Computed values

[vdW-DF] ScPb2NbO6 [No. 38]: calculated band gap = 2.83 eV; vs experiment: ScPb2NbO6 (alloy, Pm-3m): band gap = 3.2 eV (optical absorption edge)
[DFT-r2SCAN] Nb3Hf2C2N3 [No. 44]: volume = 11.3 Å³/atom
[DFT-PBEsol] tetragonal PbTiO3 [P4mm] (remark: doubtful): static permittivity = 78.2; vs experiment: static permittivity = 200 (perovskite, approximate value)
[DFT-PBEsol] Li8GeO6 [No. 185], under uniaxial strain of -0.5% in the [1-100] direction: volume = 9.3 Å³/atom; vs experiment: unstrained Li8GeO6 (P63cm): volume = 9.37 Å³/atom (diffraction)
[DFT-PBEsol] CuTi [No. 63]: density of states within about 0.2 eV of the Fermi level = 1.080 states/eV per atom
[revPBE+SOC] WSe2 [No. 194], at the lattice parameters of WS2: calculated smallest direct gap = 1.226 eV; vs experiment: unstrained WSe2 (P63/mmc): smallest direct gap = 1.62 eV (spectroscopic ellipsometry)
[PBE+U] YFe2O4 [C2]: volume = 13.0 Å³/atom
[PET-OMAD-S (machine-learned potential)] TaW [No. 65], +3% strain along the [100] axis, no transverse cell relaxation: energy relative to the unstrained cell = 13.66 meV/atom, uniaxial stress, positive in tension = 8.667 GPa
[DFT (LDA)] MnTe [No. 194]: lattice constant a = 3.973 Å, lattice constant c = 5.096 Å, density = 8.704 g/cm³, mean distance to the nearest neighbour = 2.586 Å, shortest distance from Mn to its first shell of neighbours = 2.548 Å, longest distance from Mn to its first shell of neighbours = 2.624 Å; vs experiment: MnTe (α, NiAs type, P63/mmc): density = 6.08 g/cm³ (293 K, X-ray unit cell volume)
[rVV10] TiSnSe2Te2, nanosheet (remark: doubtful: it includes the strain energy of another functional's geometry): energy of formation = -0.37 eV/atom
[rVV10] SnGeSb4Te8 [No. 12]: energy of formation = -0.14 eV/atom
[DFT-PBE] Cu2AsF [No. 115]: density of states within about 0.2 eV of the Fermi level = 0.282 states/eV per atom, mean Fermi velocity = 5.924 10⁵ m/s